First-principles data

compound	symmetry	system	measured	method	atomic volume [Å3/atom]
InGaSb2	P3m1	-2.4% uniaxial strain along [11-20]	-	MACE-MPA-0 (machine-learned potential)	32.6
18R-ZnS	R3m	+1% biaxial strain in the (0001) plane	unstrained ZnS (10-layer polytype, P63mc): volume = 19.76 Å³/atom (diffraction)	DFT-PBE	20.5
SnGeSi2O8	C2	+1% uniaxial strain along [100]	-	DFT-PBE	16.3
GdPtHgMg	F-43m	at 3 GPa	-	MACE-MPA-0 (machine-learned potential)	20.7
SiO2	Cmcm	-	SiO2 (P3121): volume = 12.58 Å³/atom (diffraction)	non-SCC DFTB (tight binding)	16.9
Hf3Zr3Al6C10	P-3m1	-1% uniaxial strain along [0001]	-	DFT-PBEsol	11.8
Ga5N2As3	I-4m2	-	-	DFT-PBE	18.7
Hf3Ti2N5	C2/m	-	-	DFT-PBE	11.0
K2CdSe2O6	R-3m	-	volume = 16.14 Å³/atom (298 K, diffraction)	DFT-PBEsol	16.2
Sr2TiTaO6	P4/mmm	+1.5% biaxial strain in the (001) plane	-	PET-MAD-S 1.6 (machine-learned potential)	12.9
HCoSe2	Cmcm	at 2.5 GPa	-	DFT-PBEsol	15.7
ordered Hf0.5Ti0.5N	P4/mmm	-0.8% uniaxial strain along [110]	-	DFT-PBEsol	10.4